Simulation summary

WSeTe, arsenic dopant on a tellurium site (AsTe) in a sheet, 1 in 12; DFT-PBE (remark: doubtful); E_vac − E_F 4.7 eV
(0 0 1)-oriented Co5Ni surface (P2/m), 12.0 Å film; DFT-PBEsol; E_vac − E_F 5.2 eV
1T-tantalum disulphide, 2D sheet, 4 layers; r2SCAN+D3(BJ); E_vac − E_F 5.1 eV [measured: TaS2 (P-3m1): work function = 5.2 eV]
(11-20)-oriented Sn3SeTe2 surface (P-3m1), 6.7 Å film; DFT-r2SCAN; E_vac − E_F 4.3 eV